Computed values

KAlSiTeSe3 (space group P1) was studied in evGW0, where its theoretical bandgap equals 3.9 eV.
Within DD-r2SCANH with spin-orbit coupling, NiAs-type MgSe (space group P63/mmc) is found to have a theoretical bandgap of 3.9 eV. When MgSe (zinc blende, F-43m) is measured, the band gap is 4.05 eV (300 K).
Y$_{6}$WO$_{12}$ (space group R$\bar{3}$, #148) was studied in r2SCAN, where its theoretical bandgap equals 3.5 eV.
Within r2SCAN+rVV10, KLiY$_{2}$Ge$_{2}$S$_{6}$ (space group P2$_{1}$/m, #11) is found to have a theoretical bandgap of 1.2 eV.
NiTi$_{9}$O$_{15}$ (space group P$\bar{1}$, #2) was studied in r2SCAN, where its theoretical bandgap equals 0.0 eV.
Ru4Pt3 (space group R-3m) was studied in r2SCAN, where its theoretical bandgap equals 0.0 eV.
Within HSE06, BeAl$_{2}$Si$_{34}$C$_{36}$ (space group Cm, #8) is found to have a theoretical bandgap of 2.7 eV.
Within HSE06, SrNdAlGeO$_{6}$ (space group R3, #146) (remark: 4f levels left out) is found to have a theoretical bandgap of 5.5 eV.
Na2GeO3 (space group Cmc21) was studied in HSE06, where its theoretical bandgap equals 4.9 eV.
Within r2SCAN, HoScRe$_{3}$Os (space group R3m, #160) (remark: 4f levels left out) is found to have a theoretical bandgap of 0.0 eV.
Within HSE06, GaCr$_{2}$RhO$_{6}$ (space group Pna2$_{1}$, #33) is found to have a theoretical bandgap of 3.4 eV.
Within r2SCAN, SrTe$_{2}$O$_{7}$ (space group P3$_{1}$, #144) is found to have a theoretical bandgap of 0.9 eV.
As$_{2}$Se$_{5}$ (space group Fdd2, #43) was studied in r2SCAN+rVV10, where its theoretical bandgap equals 1.8 eV.
Within r2SCAN+rVV10, BaLaHOF2 (space group P4/nmm) is found to have a theoretical bandgap of 2.9 eV.
HgZrO$_{3}$ (space group Pnma, #62) was studied in r2SCAN, where its theoretical bandgap equals 1.6 eV.
LiZn$_{5}$V$_{5}$O$_{17}$(SO$_{4}$) (space group P1, #1) (without spin polarization) was studied in r2SCANh, where its theoretical bandgap equals 3.7 eV.
Cs$_{2}$Rb$_{3}$Na$_{2}$Ag$_{8}$V$_{5}$O$_{20}$ (space group I222, #23) was studied in HSE06, where its theoretical bandgap equals 3.1 eV.
MoFeSi (space group Cmcm, #63) was studied in HSE06, where its theoretical bandgap equals 0.0 eV.
CsCuS$_{4}$ (space group P2$_{1}$2$_{1}$2$_{1}$, #19) was studied in HSEsol, where its theoretical bandgap equals 2.9 eV.
Lu$_{2}$Si$_{2}$O$_{7}$ (space group P4$_{3}$2$_{1}$2, #96) was studied in DD-r2SCANH with spin-orbit coupling, where its theoretical bandgap equals 8.7 eV. Measurements on Lu2Si2O7 (C2/m) find an optical gap of 7.15 eV (10 K, exciton peak in synchrotron VUV luminescence excitation).
Within an optimally tuned hybrid with spin-orbit coupling, pyrochlore Bi$_{2}$Pt$_{2}$O$_{7}$ is found to have a theoretical bandgap of 1.6 eV.
Within HSE06, Rb$_{2}$CdO$_{2}$ (space group P$\bar{6}$2m, #189) is found to have a theoretical bandgap of 0.4 eV.
Within HSE06, Zn$_{2}$PtO$_{4}$ (space group Cm, #8) is found to have a theoretical bandgap of 3.0 eV.
CdGaON (space group P$\bar{3}$m1, #164) was studied in DD-r2SCANH with spin-orbit coupling, where its theoretical bandgap equals 1.1 eV.
Within r2SCAN+U, CuCo2O3(OH) (space group P21/m) (no spin) is found to have a theoretical bandgap of 1.8 eV.
Within G0W0 with spin-orbit coupling, WAsPSe$_{2}$ (space group P3m1, #156) is found to have a theoretical bandgap of 1.2 eV.
Within HSE06, Na$_{3}$V(SO$_{4}$)$_{3}$ (space group R$\bar{3}$, #148) is found to have a theoretical bandgap of 3.1 eV.
Na$_{3}$BeZn$_{2}$P$_{3}$ (space group Cmcm, #63) was studied in r2SCAN, where its theoretical bandgap equals 1.8 eV.
Within r2SCAN, Lu2Zr3C2O4 (space group P-3m1) is found to have a theoretical bandgap of 0.0 eV.
CaLa$_{2}$O$_{2}$ (space group I4/mmm, #139) was studied in HSE06, where its theoretical bandgap equals 0.0 eV.
Within HSEsol, Pb$_{16}$PdZr$_{3}$Ti$_{12}$O$_{48}$ (space group P4mm, #99) is found to have a theoretical bandgap of 2.2 eV.
Within r2SCAN+rVV10, ZnCN2 (space group I-42d) is found to have a theoretical bandgap of 3.8 eV. In experiments on it, the band gap is 4.32 eV (indirect gap).